Calculated properties

Crystal, Space group, Theory, Result, measured
Hf1 Mn1 Rh2, No. 225, r²SCAN, plasma frequency 3.51 eV; rms Fermi velocity 5.27 ×10⁵ m/s; resistivity times mean free path 23.4 ×10⁻¹⁶ Ω m²; spin polarisation of current 40 %, -
As1 Cl6 Cs1, No. 15, r²SCAN+rVV10, mean electron effective mass 2.10 electron masses, -
C₄H₁₀ClNO, No. 2, r²SCAN+rVV10, energy above hull 217 meV/atom; cohesive energy 4.01 eV/atom; density 1.38 g/cm³, -
Cd2 Cs4 Pb1 Sn1, No. 38, r²SCAN, hole mass (along b) 0.80 m_e; hole mass (along c) 2.0 m_e; hole mass (along a) 2.5 m_e, -
Bi1 In12 Mg3, No. 123, r²SCAN, formation energy -0.03 eV per atom, -
Li2CO3, P63/mcm, r²SCAN, shear modulus 45.8 GPa; Young's modulus 116 GPa; Poisson ratio 0.27; density 2.54 g/cm³; hydrostatic bulk modulus 81.0 GPa; universal anisotropy index 5.2, "Li2CO3 (C2/c): bulk modulus 31.5 GPa (powder, high-pressure neutron diffraction); Li2CO3 (phase not stated): density 2114 kg/m³ (solid near melting temperature)"
Ge1 In2 Sr5, No. 140, r²SCAN, quadrupole coupling size (Ge) 6.74 MHz; highest NQR line (Ge) 1.12 MHz, -
Ag2 Ca1 Cu9, No. 166, r²SCAN, width of hyperbolic range 0.00 eV; mean interband ε2 from 800 to 2500 nm 44, -